Calculated properties

wurtzite GaP (P63mc), -1.5% biaxial strain in the (10-10) plane by PBEsol -> V/N 19.7 Å³ per atom [expt.: unstrained GaP (F-43m): volume = 20.24 Å³/atom (diffraction)]
V4InC2As (P-6m2) by HSE06 -> V/N 12.2 Å³ per atom
tetragonal ordered Mg₀.₅Zn₀.₅Hf₂ (#123) by r2SCAN -> V/N 21.0 Å³ per atom
RbAu5 (P6/mmm) by PBEsol -> V/N 21.3 Å³ per atom [expt.: volume = 21.30 Å³/atom (diffraction)]
MgTaPt2 (P4/mmm) by LDA -> V/N 15.3 Å³ per atom
PtCuAl4 (R-3m) by optB86b-vdW -> V/N 16.7 Å³ per atom
brookite TiO₂ (#61) by HSE06 -> V/N 10.6 Å³ per atom [expt.: volume = 10.72 Å³/atom (diffraction)]
full-Heusler TaFe₂Al, under 16 GPa by LC-ωPBE -> V/N 11.6 Å³ per atom
monoclinic La₂AgGa₃ (#8) by SG4 -> V/N 22.3 Å³ per atom
GaBr2I (P63/mmc), -0.5% biaxial strain in the (11-20) plane by WC -> V/N 39.4 Å³ per atom
Ir2RhAl3 (Cmmm), +2% biaxial strain in the (001) plane by SCAN+rVV10 -> V/N 13.3 Å³ per atom
tetragonal CdAs₂ (#98), under 4.5 GPa by PBEsol -> V/N 22.7 Å³ per atom
monoclinic HfTiWSi₆ (#3) by PBEsol -> V/N 14.2 Å³ per atom
CdHg3ZnTe5 (R3m) by Stillinger-Weber (force field) -> V/N 32.6 Å³ per atom
monoclinic Zr₂InS₄ (#10) by r2SCAN -> V/N 25.8 Å³ per atom
tetragonal GaAl₂P₂Sb (#119) by r2SCAN -> V/N 23.2 Å³ per atom
D022 NbNi₃ by LDA -> V/N 11.7 Å³ per atom [expt.: volume = 12.14 Å³/atom (diffraction)]
WRh2Al (P4/mmm) by PET-MAD-S 1.6 (machine-learned potential) -> V/N 13.9 Å³ per atom
rhombohedral KNa₂Au₃P₂ (#166) by r2SCAN -> V/N 23.3 Å³ per atom
L10 NiFe (#123) by LAK -> V/N 11.9 Å³ per atom [expt.: volume = 11.49 Å³/atom (diffraction)]
rhombohedral AuB₄ (#166) by HSE06 -> V/N 8.7 Å³ per atom
rhombohedral BaCrF₆ (#166) by LDA -> V/N 12.9 Å³ per atom [expt.: volume = 13.83 Å³/atom (diffraction)]
cubic MnFe₂Al (#225) by LAK (remark: not the ground state) -> V/N 13.6 Å³ per atom
hexagonal YPtAs (#187) by r2SCAN -> V/N 20.3 Å³ per atom
W2SiGe (P2/m) by HSE06 -> V/N 14.8 Å³ per atom
hexagonal CdMoN₂ (#194) by PBEsol -> V/N 11.1 Å³ per atom
tetragonal Ba₃SrCl₄Br₄ (#107) by PET-OMAD-S (machine-learned potential) -> V/N 33.1 Å³ per atom
monoclinic KNaTl₂I₄ (#10) by r2SCAN -> V/N 41.7 Å³ per atom
tetragonal ScHfSn (#129) by PBEsol -> V/N 22.6 Å³ per atom
monoclinic LaSeO₃Cl (#11) by r2SCAN+D4 -> V/N 23.3 Å³ per atom
rhombohedral TlYTe₂ (#160) by r2SCAN -> V/N 35.3 Å³ per atom
tetragonal ordered Ga₀.₂Al₀.₈P (#82) by PBEsol -> V/N 20.4 Å³ per atom